Simulation summary

* Pb3Zn2S5 [#160]: r²SCAN+rVV10 formation energy -0.75 eV per atom
* Ti4Mo [#87]: r²SCAN-L density of states within about 0.2 eV of the Fermi level 1.586 states/eV per atom
* LaSb2 [#129]: hybrid DFT (HSE06) (remark: doubtful: it includes the strain energy of another functional's geometry) formation energy -0.87 eV per atom [expt.: LaSb2 (Cmce): formation enthalpy -276 kJ/mol, or -0.954 eV/atom (300 K, direct-reaction isoperibol calorimetry)]
* As4Te3S3 [#8], under biaxial strain of +2.4% in the (001) plane: DD-r²SCANH calculated smallest direct gap 1.172 eV
* C4H10F4SiS2 [#14]: HSE06+D3 mean electron effective mass 1.37 electron masses
* Ag2InCl5 [#63]: SevenNet-0 (machine-learned potential) formation energy -0.83 eV per atom
* C7H4F2Se [#11], external pressure of 1 GPa: HLE17 mean electron effective mass 1.53 electron masses
* Cu3AgGa2Al2Te8 [#5], under biaxial strain of +1.6% in the (001) plane: DFT (r2SCAN) calculated smallest direct gap 0.355 eV
* TaMo3O8 [R-3]: hybrid DFT (HSE06) net magnetic moment 0.58 μB per atom
* MgCdCl2 [#12]: RPA@r²SCAN (remark: doubtful: it includes the strain energy of another functional's geometry) formation energy -1.47 eV per atom
* Cu2Zn2F7 [#12]: hybrid DFT (HSE06) (remark: doubtful: it includes the strain energy of another functional's geometry) formation energy -1.97 eV per atom
* ZnLuAlTe4 [#82]: hybrid DFT (HSE06) calculated band gap 2.55 eV
* SrCaGe4O10 [#1]: DFT (PBEsol) formation energy -2.19 eV per atom
* MgZn3S2Se2 [#25], in the CdZn3S2Se2 lattice: DFT (r2SCAN) elastic Debye temperature 308.7 K
* SrCd5 [F-43m]: DFT (LDA) lowest optical phonon at the zone centre (negative if imaginary) 56.54 cm⁻¹
* CoGeSi [#194]: DFT (PBEsol) density 6.246 g/cm³, mean distance to the nearest neighbour 2.375 Å, lattice constant a 3.764 Å, lattice constant c 6.918 Å, mean distance from the Ge site to its 14 nearest neighbours 2.875 Å